First-principles data

crystal, symmetry, system, experiment, method, remark, highest optical phonon frequency at Γ [cm^-1]
tetragonal NbTa2K3O9, P4/mmm, applied [100]–[001] shear of +4.5%, -, SevenNet-l3i5 (machine-learned potential), without LO-TO splitting, 785
monoclinic Al2CuAg, P2/m, under biaxial strain of +2.4% in the (001) plane, -, EAM (force field), doubtful: it relaxed to a cell whose proportions differ from the given one's by over 8%; without LO-TO splitting, 309
trigonal NbS2 (niobium disulphide), P-3m1, -, "NbS2 (3-layer polytype, R3m): highest zone-centre phonon = 450 cm⁻¹ (Raman spectroscopy)", GFN1-xTB (tight binding), without LO-TO splitting, 353
cubic TaK2AsO6, Fm-3m, -, -, PET-OMAD-S (machine-learned potential), without LO-TO splitting, 839
trigonal PbBrI, P3m1, under biaxial strain of +0.8% in the (0001) plane, -, LDA, without LO-TO splitting, 130
4H-silicon carbide, P63mc, under biaxial strain of +1.2% in the (0001) plane, "unstrained SiC (3-layer polytype, F-43m): highest zone-centre phonon = 795 cm⁻¹ (Raman)", non-SCC DFTB (tight binding), without LO-TO splitting, 780
tetragonal Co6MoW, P4/mmm, -, -, SevenNet-0 (machine-learned potential), without LO-TO splitting, 262
Hg2AsCl, P3m1, on the lattice of Cd2AsCl, -, PBE+D3(BJ), without LO-TO splitting, 189
hexagonal AlBNP, P-6m2, applied [1-100]–[11-20] shear of +3%, -, PBE+D3(BJ), without LO-TO splitting, 1027
hexagonal boron nitride, -, +0.8% [1-100] uniaxial strain, "unstrained BN (hexagonal, AA' stacking, P63/mmc): highest zone-centre phonon = 1366 cm⁻¹ (Raman spectroscopy)", GFN1-xTB (tight binding), without LO-TO splitting, 1244
TaNbP2, Imm2, -, -, PET-OMat-S (machine-learned potential), without LO-TO splitting, 387
tetragonal Ru2ThGe2, I4/mmm, -, -, SevenNet-0 (machine-learned potential), without LO-TO splitting, 214
rhombohedral AlBN2, R3m, under biaxial strain of -1% in the (0001) plane, -, PET-MAD-S 1.6 (machine-learned potential), without LO-TO splitting, 1051
monoclinic BiCsO2, C2/c, -, -, PET-OMAD-S (machine-learned potential), without LO-TO splitting, 532
rhombohedral NbBiLi2O6, R3, -, -, PBE, without LO-TO splitting, 726
hexagonal MoWS2Te2, P-6m2, applied [11-20]–[0001] shear of +1.5%, -, r2SCAN+rVV10, without LO-TO splitting, 413
monoclinic Ga2FeMnF10, C2/m, -, -, MACE-MPA-0 (machine-learned potential), without LO-TO splitting, 597
tetragonal Mg2SSe, P-4m2, -, -, PBEsol, without LO-TO splitting, 326
tetragonal Zr2LaKO6, P4/mmm, at the lattice parameters of KLaTi2O6, -, r²SCAN, without LO-TO splitting, 1026
orthorhombic NiPtW2, Pmmm, under biaxial strain of +1% in the (001) plane, -, PBE, without LO-TO splitting, 219
monoclinic LiBO2 (lithium metaborate), P21/c, -1.5% [001] uniaxial strain, -, PBEsol, without LO-TO splitting, 1462
Hg3S2Se, I-4m2, -, -, PBEsol, without LO-TO splitting, 257
zinc-blende gallium(III) arsenide, F-43m, "under uniaxial strain of -3% in the [001] direction, other dimensions fixed", "unstrained GaAs (F-43m): highest zone-centre phonon = 269.1 cm⁻¹ (polycrystal, 295 K, micro-Raman)", Tersoff (force field), without LO-TO splitting, 365
WSTe, -, "2D form, -1% in-plane biaxial strain", -, Stillinger-Weber (force field), without LO-TO splitting, 484
MoSTe, R3m, -, -, r2SCAN+rVV10, without LO-TO splitting, 415
tetragonal TiSiGeNbO8, I-4m2, -, -, MACE-MPA-0 (machine-learned potential), without LO-TO splitting, 918
orthorhombic Sn2Ni2CuAu3, Amm2, -, -, PET-OMat-S (machine-learned potential), without LO-TO splitting, 250
calcite-type zinc carbonate, -, pressurized to 5 GPa, "ZnCO3 (R-3c) at ambient pressure: highest zone-centre phonon = 1408 cm⁻¹ (powder, Raman)", MACE-MPA-0 (machine-learned potential), without LO-TO splitting, 1394
tetragonal Nb2ScKO6, P4/mmm, -, -, MACE-MPA-0 (machine-learned potential), without LO-TO splitting, 707
ZrRu3C, Pm-3m, -, -, PBE+rVV10L, without LO-TO splitting, 525
HfMoN2, P-3m1, -, -, PBE, without LO-TO splitting, 540
cubic Laves phase PbAu2, -, "(001)-plane biaxial strain: +2%, cell clamped out of plane", -, r²SCAN, without LO-TO splitting, 156